DFT results

Calculations on ScAlO3 (R32) with DFT (PBEsol) yield a volume of 10.1 Å³/atom. Measurements on ScAlO3 (Pnma) find a volume of 9.30 Å³/atom (293 K, diffraction).
With DFT (LDA), we obtain for ReMoSe4 (P-6m2) a density of states within about 0.2 eV of the Fermi level of 0.550 states/eV per atom.
Calculations on SnMoSe4 (P-6m2) with HSE03 yield a calculated band gap of 0.00 eV.
Calculations on W2CuAl5 (P4/mmm) (-0.8% biaxial strain in the (110) plane) with PET-MAD-S 1.6 (machine-learned potential) yield an energy relative to the unstrained cell of 2.396 meV/atom and a mean in-plane stress, positive in tension of -3.282 GPa.
Calculations on NaBiS2 (R-3m) with PBE+D3(BJ) yield a calculated band gap of 1.47 eV. As measured, NaBiS2 (alloy, Fm-3m) has a band gap of 1.4 eV (nanostructure, optical absorption).
With Stillinger-Weber (force field), we obtain for CdZnS2 (Pmc21) a shear modulus (Hill average) of 32.34 GPa, a Young's modulus (Hill average) of 84.17 GPa, a Poisson's ratio (Hill average) of 0.301, a longitudinal speed of sound in a polycrystal of 5.011 km/s, a transverse speed of sound in a polycrystal of 2.673 km/s and an elastic Debye temperature of 316.4 K.
Calculations on Sn2SeTe3 (P3m1) with r2SCAN+rVV10 yield a density of 6.365 g/cm³, a mean distance to the nearest neighbour of 2.951 Å, a lattice constant a of 4.051 Å, a lattice constant c of 12.83 Å and a mean distance from the Sn site to its 6 nearest neighbours of 3.047 Å.
With DFT (LDA), we obtain for Mo3WS8 (Imm2) (uniaxial [100] strain of +1.5%, laterally clamped) a hole mass (harmonic mean over directions) of 0.642 m_e, an energy relative to the unstrained cell of 2.909 meV/atom and a uniaxial stress, positive in tension of 3.565 GPa.
Calculations on ZrGeO4 (I-4m2) ((110)-plane biaxial strain: +3%, cell clamped out of plane) with HSE06@PBE yield a calculated smallest direct gap of 4.396 eV.
With DFT (PBE), we obtain for Ge2STe (Cm) (under biaxial strain of -2% in the (100) plane) a hole mass (harmonic mean over directions) of 0.362 m_e, an energy relative to the unstrained cell of 5.380 meV/atom and a mean in-plane stress, positive in tension of -1.699 GPa.
Calculations on W3MoIr2Cu2 (Pm) (under biaxial strain of +3% in the (010) plane) with DFT (PBEsol) yield a volume of 14.7 Å³/atom.
With DFT (PBEsol), we obtain for W3MoO12 (P4/mmm) (-2% uniaxial strain along [001]) a lattice constant a of 7.618 Å, a lattice constant c of 3.728 Å, a density of 6.443 g/cm³, a mean distance to the nearest neighbour of 1.883 Å, a shortest distance from O to its first shell of neighbours of 1.864 Å and a longest distance from O to its first shell of neighbours of 1.910 Å.